Calculated properties

## yuanjiangite (AuSn)
GGA-PBE results
formation energy per atom: -0.19 eV/atom
measured: formation enthalpy = -30.5 kJ/mol, or -0.158 eV per atom (at 273 K, by metal solution calorimetry)

## C15 YRh₂
PBE0 results
volume: 17.4 Å3/atom
measured: volume = 17.49 Å³/atom (diffraction)

## KEuPSe4 (P21/m)
optB86b-vdW results
Eu spin magnetic moment ms: 6.74 μ_B

## cubic copper cadmium titanium oxide (Cu₃CdTi₄O₁₂) (Im3̄)
r²SCAN+rVV10 results
volume: 10.0 Å3/atom
measured: volume = 10.09 Å³/atom (diffraction)

## matlockite-type lanthanum oxychloride
vdW-DF3-opt2 results
unit-cell edge length a: 4.090 Å
lattice parameter c: 6.887 Å
measured: a = 4.109, c = 6.865 Å (PbFCl type)

## K2CuNbS4 (Fddd), on the r2SCAN+rVV10 structure
GLLB-SC results
theoretical band-gap energy: 3.37 eV

## CaI2 (P-3m1), on the r2SCAN+rVV10 structure
G0W0@PBE results
theoretical Eg^dir: 6.06 eV

## cubic Fe₃Al₂Si₃O₁₂ (Ia3̄d)
r²SCAN+rVV10 results
net spin moment: 0.20 Bohr magnetons per atom